First-principles data

formula, symmetry, system, measured, method, remark, result
InGaV2As4, Amm2, -, -, HSE06 hybrid DFT, -, atomic volume 24.8 Å3/atom
RbLuTe2, R-3m, -, -, HSE12s, -, calculated lowest direct bandgap 2.960 eV
PdAuIn2, P4/mmm, at a pressure of 15 GPa, -, r2SCAN meta-GGA, -, unit-cell parameter a 3.224 Å; c-axis lattice parameter 6.485 Å; ρ 13.13 g/cc; mean distance to the closest neighbouring atom 2.777 Å; shortest Pd–neighbor distance in the first coordination shell 2.756 Å; maximum first-shell bond length around palladium 2.756 Å
BaSeI, Immm, with the lattice vectors of BaTeI, -, r2SCAN meta-GGA, -, lowest q = 0 optical phonon frequency ν_opt (minus sign if imaginary) 40.06 cm⁻¹
LaZnGa2, R-3m, with the lattice vectors of LaAuGa2, -, PET-OMAD-S (machine-learned potential), without LO-TO splitting, highest phonon wavenumber at q = 0 (without LO–TO splitting) 180 cm⁻¹
LuPb, Cmcm, on the lattice of ScPb, -, HSE06 hybrid DFT, -, density of states within about 0.2 eV of the Fermi energy 0.375 states/eV per atom; mean Fermi velocity ⟨vF⟩ 6.645 10⁵ m/s
Ge3Si5, R3m, -1.6% [0001] uniaxial strain, -, HSE12s, -, calculated lowest direct bandgap 1.364 eV; strain-induced change in total energy 3.155 meV per atom; σ_uniaxial (tensile > 0) -3.010 GPa
Hg2Cl3I, Pmm2, -, -, GW (G0W0 from r2SCAN), -, calculated energy gap 2.47 eV
Zn4SeS2Te, Cm, -, -, r2SCAN meta-GGA, -, "hole eff. mass (directional harmonic avg.) 0.338 m₀; highest phonon frequency at q = 0 for the cell used in the calculation 299.0 cm⁻¹; E_mix (ref. Zn4S3Te and Zn4Se3Te, both Cm) 8.279 meV per atom"
VPd2Pt, P4/mmm, -2.4% biaxial strain in the (100) plane, -, HSE06 hybrid DFT, "doubtful: the cells may be in different spin or electronic states, so their differences needn't come from the stated change; without LO-TO splitting", highest phonon wavenumber at q = 0 (without LO–TO splitting) 228 cm⁻¹
Cd2AsCl, I-42d, -, -, HISS, -, c33 57.39 GPa; c44 14.86 GPa; ν_VRH 0.375
MgIn2, P-62m, -, -, OFR2, doubtful, density of states within about 0.2 eV of the Fermi energy 0.476 states/eV per atom
alpha-Bi2SeO5, Aem2, -, -, HSE06+D3(BJ), -, calculated energy gap 4.11 eV
MgScAlO4, Imma, -, -, MACE-MPA-0 (machine-learned potential), -, lowest q = 0 optical phonon frequency ν_opt (minus sign if imaginary) 148.3 cm⁻¹
Mg6SSe5, C2/m, -, -, SCAN+rVV10, -, calculated lowest direct bandgap 2.634 eV
Sn4PN7, R3, -, -, PET-OMAD-S (machine-learned potential), -, shear sound speed (polycrystalline) 3.846 km/s; Debye temperature ΘD from the average sound velocity 548.2 K
Ba2TiPbO6, Amm2, -, -, AM05, -, calculated energy gap 0.63 eV
Ti2Ni3Pd3, C222, -, -, PET-OMat-S (machine-learned potential), -, bulk modulus 183 GPa
PbAl2ZrO6, P-3m1, -, -, DFT (PBEsol), doubtful, mean high-frequency relative permittivity 5.381; orientationally averaged refractive index in the long-wavelength limit 2.320
Co2PtNi, I4/mmm, -, -, r2SCAN meta-GGA, -, density of states within about 0.2 eV of the Fermi energy 0.711 states/eV per atom; mean Fermi velocity ⟨vF⟩ 4.415 10⁵ m/s; spin polarization around the Fermi energy -61.19 %; maximum spin magnetic moment on a single atom 2.071 μ_B
V3Te, Pm-3n, -, -, r2SCAN meta-GGA, -, ν_VRH 0.265; vL (polycrystal) 6.454 km/s; shear sound speed (polycrystalline) 3.648 km/s; Debye temperature ΘD from the average sound velocity 494.4 K
BiSbO4, I4_1/a, -, -, DFT (PBEsol), doubtful: the cell is unstable against strain in DFT, c11 192.3 GPa; c12 151.4 GPa; c13 79.33 GPa; c33 166.2 GPa; c44 22.76 GPa
FeSi, Pm-3m, biaxially strained by +1% in the (001) plane, -, TPSS, doubtful, mean Fermi velocity ⟨vF⟩ 1.642 10⁵ m/s
VFe3, Pm-3m, "+1% uniaxial strain along [111], other dimensions held", -, DFT (PBEsol), doubtful, calculated energy gap 0.00 eV
Ga2S2Te, Cc, +3% [100] uniaxial strain, -, GW (G0W0 from PBEsol), -, calculated energy gap 2.78 eV
Ti2VW, Fm-3m, -, -, HSE06 hybrid DFT, -, density of states within about 0.2 eV of the Fermi energy 0.824 states/eV per atom; spin polarization around the Fermi energy -6.62 %; c11 219.2 GPa; c12 141.4 GPa; c44 -30.08 GPa; maximum spin magnetic moment on a single atom 2.396 μ_B
Heusler MnCo2Sn, -, +1.5% [110] uniaxial strain, "unstrained MnCo2Sn (L2_1, Fm-3m): ordered moment 3.6 μB (for Mn)", DFT-LDA, -, density of states within about 0.2 eV of the Fermi energy 0.354 states/eV per atom; mean Fermi velocity ⟨vF⟩ 5.003 10⁵ m/s; spin polarization around the Fermi energy 76.25 %; maximum spin magnetic moment on a single atom 3.086 μ_B
KGeH3, P2_1/m, -, -, PBEsol+D3(BJ), doubtful: it includes the strain energy of another functional's geometry, formation energy -0.15 eV/atom
InGa2Al3As4Sb2, Cm, -, -, HISS, -, calculated energy gap 1.19 eV
Ba2SrMoO6, Fm-3m, -, -, r2SCAN meta-GGA, -, calculated lowest direct bandgap 2.554 eV
YAg2In, I4/mmm, -, YAg2In (Fm-3m): volume 20.66 Å³/atom (diffraction), HISS, -, atomic volume 21.2 Å3/atom
Ti3WCN, Imm2, -, -, HSE06 hybrid DFT, -, density of states within about 0.2 eV of the Fermi energy 0.285 states/eV per atom